First-principles data

Formula  Symmetry  Case  observed  Functional  Remark  Result
Mg2C2O3S3  C2  -  -  PBE  -  enthalpy of formation -1.09 eV/atom
TiSi (titanium monosilicide)  P4/nmm  -  -  PBEsol  doubtful  mean carrier speed at the Fermi energy 2.665 10⁵ m/s
CuPt-ordered In₂PAs  -  ε_biax = -2% in the (0001) plane  -  PBE  -  strain energy 8.358 meV per atom; half-trace of the in-plane stress tensor (compression negative) -2.451 GPa
Ta3VO10  Pm  +1% biaxial strain in the (001) plane  -  PBE0  -  calculated band-gap energy 3.58 eV
cubic rubidium zinc fluoride  -  ε_biax = +0.5% in the (111) plane  -  PBE  -  strain energy 0.263 meV per atom; half-trace of the in-plane stress tensor (compression negative) 0.627 GPa
ZrMoC2  P4/mmm  -1.5% biaxial strain in the (001) plane  -  r2SCAN  -  average volume per atom 11.3 A^3/atom
CoYSi  Pnma  -  -  PBE  -  cell length a 6.868 Å; cell length b 4.170 Å; c-axis length 6.983 Å
GeV₂Te₄  I4̄m2  -  -  PBEsol  -  average volume per atom 24.9 A^3/atom
GeTiO₄  Cmmm  lattice parameters set to GeSiO₄ values  -  PBEsol  -  electron band mass 0.67 mₑ
Ti₂CaSrO₆  I4̄2m  -3.6% equibiaxial strain in (001), other strain components zero  -  BLYP  -  orientationally averaged effective hole mass (harmonic average) 0.930 mₑ
MoSnO₅  P2₁/m  ε_biax = -0.8% in the (001) plane  -  rev-vdW-DF2  doubtful  orientationally averaged effective hole mass (harmonic average) 2.961 mₑ
HfSi3O8  C2/m  on the lattice of GeSi3O8  -  PBEsol  -  electron band mass 0.86 mₑ
ZnK₄P₂  R3̄m  ε_biax = +1.5% in the (0001) plane  unstrained ZnK4P2 (R-3m): volume 34.53 Å³/atom (diffraction)  PET-OMat-S (machine-learned potential)  -  average volume per atom 35.8 A^3/atom
MoTaHfC₃  P3m1  -  -  PBEsol  -  average volume per atom 11.0 A^3/atom
W₂MnKO₈  P1̄  -  -  PBE+U  -  net spin moment 0.00 μB/atom
RbCaBr2I  Pmma  +2.4% uniaxial strain along [001]  -  PBE  -  strain energy 1.347 meV per atom; uniaxial stress (tension positive) 0.463 GPa